Calculations on Zn2HgAsI3 in Pm with DFT (PBEsol) yield a bulk modulus of 19 GPa.

With SevenNet-0 (machine-learned potential), we obtain for LaPdAs in #109 a bulk modulus of 92 GPa.

With PET-OMat-S (machine-learned potential), we obtain for GaIn3As2BiSb in #8 a bulk modulus of 41 GPa.

Calculations on BeCd5S4Se2 in #8 with DFT (PBEsol) yield a bulk modulus of 60 GPa.

In experiments on CrN (Pnma), the bulk modulus is 262 GPa (powder, 295 K, synchrotron XRD in a diamond-anvil cell). With DFT (r2SCAN), we obtain for CrN (chromium nitride) in #187 a bulk modulus of 393 GPa.

With vdW-DF2, we obtain for KInH2F4 in #97 a bulk modulus of 31 GPa.

With DFT (PBEsol), we obtain for Ca2C4N4SeS3 in #1 a bulk modulus of 31 GPa.

With rVV10, we obtain for TaPt2S3Se3 in #156 a bulk modulus of 47 GPa.